Simulation summary

Nb2Co5NiAl4 (I4/mmm) was studied in PBEsol, where its E_f equals -0.5 eV per atom.

cubic Xe (#225) was studied in rVV10, where its volume equals 54 Å^3/atom.

Mg3OSe2 (Immm) was studied in HSE06, where its calculated bandgap energy equals 2.0 eV.

orthorhombic CdGeP₂ (#38) was studied in PBEsol, where its volume equals 23 Å^3/atom. Measurements on CdGeP2 (I-42d) find a volume of 22.15 Å³/atom (diffraction).